| Crystal | Symmetry | Case | Theory | Result | experiment |
|---|---|---|---|---|---|
| α-Sn | Fd-3m | - | RPBE | Voigt–Reuss–Hill shear modulus 20.03 GPa; E_VRH 49.74 GPa; C44 24.84 GPa; S-wave velocity of the polycrystalline material 1.975 km s⁻¹; Debye temperature from elastic constants 193.3 K | C44 = 32 GPa (inelastic neutron scattering data), Debye temperature = 210 K (gray); Sn (I41/amd): Young's modulus = 55 GPa (298 K), transverse speed of sound = 1.67 km/s (polycrystal, 295 K); Sn (β, I41/amd): shear modulus = 18.4 GPa (293 K) |
| ordered Ta0.5Nb0.5P | Imm2 | - | PET-OMAD-S (machine-learned potential) | Voigt–Reuss–Hill shear modulus 106.2 GPa; E_VRH 267.8 GPa; Poisson's ratio (Voigt–Reuss–Hill average) 0.261; polycrystalline longitudinal sound velocity 6.038 km s⁻¹; S-wave velocity of the polycrystalline material 3.435 km s⁻¹; Debye temperature from elastic constants 456.1 K | - |
| B2SbAs | P-4m2 | - | DFT (PBEsol) | Voigt–Reuss–Hill shear modulus 101.6 GPa; E_VRH 237.8 GPa; C11 266.7 GPa; C12 23.69 GPa; C13 67.41 GPa | - |
| InGaAlSb3 | Cm | - | DFT (PBEsol) | Voigt–Reuss–Hill shear modulus 26.58 GPa; E_VRH 67.58 GPa; Poisson's ratio (Voigt–Reuss–Hill average) 0.271; hardness (Vickers, empirical estimate) 4.014 GPa; polycrystalline longitudinal sound velocity 4.030 km s⁻¹ | - |
| ordered Cd0.5Hg0.5S | P-4m2 | - | DFT (PBE) | Voigt–Reuss–Hill shear modulus 16.57 GPa; E_VRH 44.93 GPa; C11 80.06 GPa; C12 30.13 GPa; C13 45.63 GPa | - |
| Al2NP | P3m1 | - | DFT (PBE) | Voigt–Reuss–Hill shear modulus 58.15 GPa; E_VRH 148.6 GPa; C11 182.5 GPa; C12 73.22 GPa; C13 61.85 GPa; C33 247.7 GPa | - |
| K2PtCl6-type Rb2HfCl6 | - | - | DFT (PBE) | Voigt–Reuss–Hill shear modulus 5.07 GPa; E_VRH 13.00 GPa; C11 15.35 GPa; C12 7.23 GPa; C44 5.89 GPa | - |
| α-Bi2Se3 | - | - | PBE+D3(BJ) | Voigt–Reuss–Hill shear modulus 23.88 GPa; E_VRH 59.29 GPa; C11 86.37 GPa; C12 23.53 GPa; C13 24.27 GPa | Bi2Se3 (R-3m): Young's modulus = 58.6 GPa (film, polycrystalline, (00l)-textured, nanoindentation) |
| Sc2ZrAs2Se2 | Pmmm | - | PET-OMAD-S (machine-learned potential) | Voigt–Reuss–Hill shear modulus 43.77 GPa; E_VRH 112.2 GPa | - |
| CaAl2TiO6 | P4/mmm | - | MACE-MPA-0 (machine-learned potential) | Voigt–Reuss–Hill shear modulus 114.8 GPa; E_VRH 286.1 GPa; C11 347.8 GPa; C12 114.0 GPa; C13 98.90 GPa; C33 366.8 GPa | - |
| ordered Ta0.5Nb0.5C | P-6m2 | - | PET-OMat-S (machine-learned potential) | Voigt–Reuss–Hill shear modulus 102.7 GPa; E_VRH 273.6 GPa; C11 440.7 GPa; C12 177.1 GPa; C13 151.7 GPa; C33 607.9 GPa | - |
| Cd5HgSTe5 | Cm | - | Stillinger-Weber (force field) | Voigt–Reuss–Hill shear modulus 20.97 GPa; E_VRH 54.47 GPa; Poisson's ratio (Voigt–Reuss–Hill average) 0.299; polycrystalline longitudinal sound velocity 3.449 km s⁻¹; S-wave velocity of the polycrystalline material 1.847 km s⁻¹; Debye temperature from elastic constants 192.9 K | - |
| ordered Hf0.5Zr0.5O2 | P-4m2 | - | DFT (PBE) | Voigt–Reuss–Hill shear modulus 44.17 GPa; E_VRH 122.0 GPa; C11 346.8 GPa; C12 219.6 GPa; C13 53.80 GPa | - |
| Mg6S5Te | P3m1 | - | MACE-MPA-0 (machine-learned potential) | Voigt–Reuss–Hill shear modulus 15.35 GPa; E_VRH 41.69 GPa; C11 70.12 GPa; C12 39.12 GPa; C13 37.19 GPa; C33 72.62 GPa | - |
| Sc3YAlN5 | R3m | - | MACE-MPA-0 (machine-learned potential) | Voigt–Reuss–Hill shear modulus 131.6 GPa; E_VRH 321.2 GPa; C11 369.6 GPa; C12 113.9 GPa; C13 84.77 GPa; C33 419.0 GPa | - |
| TaNbW2S8 | Cmmm | - | PET-OMAD-S (machine-learned potential) | Voigt–Reuss–Hill shear modulus 44.26 GPa; E_VRH 119.2 GPa | - |
| PbSnSSe | R3m | - | PET-OMat-S (machine-learned potential) | Voigt–Reuss–Hill shear modulus 14.76 GPa; E_VRH 39.13 GPa; C11 67.95 GPa; C12 26.18 GPa; C13 28.18 GPa; C33 43.16 GPa | - |
| ordered Sn0.5Si0.5O2 | F-43m | - | DFT-LDA | Voigt–Reuss–Hill shear modulus 25.28 GPa; E_VRH 70.47 GPa; C11 126.9 GPa; C12 102.5 GPa; C44 40.92 GPa | - |
| MgCl2 | Pnnm | - | DFT-LDA | Voigt–Reuss–Hill shear modulus 23.50 GPa; E_VRH 60.42 GPa; Poisson's ratio (Voigt–Reuss–Hill average) 0.285; polycrystalline longitudinal sound velocity 5.517 km s⁻¹; S-wave velocity of the polycrystalline material 3.023 km s⁻¹ | - |
| Na6LiAuS4 | C2/m | - | PET-MAD-S 1.6 (machine-learned potential) | Voigt–Reuss–Hill shear modulus 15.07 GPa; E_VRH 38.67 GPa | - |
| Zn2NI | P3m1 | - | vdW-DF-cx | Voigt–Reuss–Hill shear modulus 20.03 GPa; E_VRH 53.28 GPa; C11 135.2 GPa; C12 49.18 GPa; C13 15.07 GPa | - |
| L12 Pd3Sn | Pm-3m | - | PET-MAD-S 1.6 (machine-learned potential) | Voigt–Reuss–Hill shear modulus 53.89 GPa; E_VRH 142.6 GPa; C11 188.1 GPa; C12 107.2 GPa; C44 65.29 GPa; Poisson's ratio (Voigt–Reuss–Hill average) 0.323 | - |
| L12 Ag3Au | Pm-3m | on the lattice of Ag3In | PET-OMAD-S (machine-learned potential) | Voigt–Reuss–Hill shear modulus 31.41 GPa; E_VRH 84.20 GPa; C11 117.2 GPa; C12 73.35 GPa; C44 39.94 GPa; Poisson's ratio (Voigt–Reuss–Hill average) 0.341 | - |
| CrNiSe2 | P-3m1 | - | MACE-MPA-0 (machine-learned potential) | Voigt–Reuss–Hill shear modulus 14.96 GPa; E_VRH 42.39 GPa; C11 117.5 GPa; C12 77.30 GPa; C13 61.90 GPa; C33 129.7 GPa | - |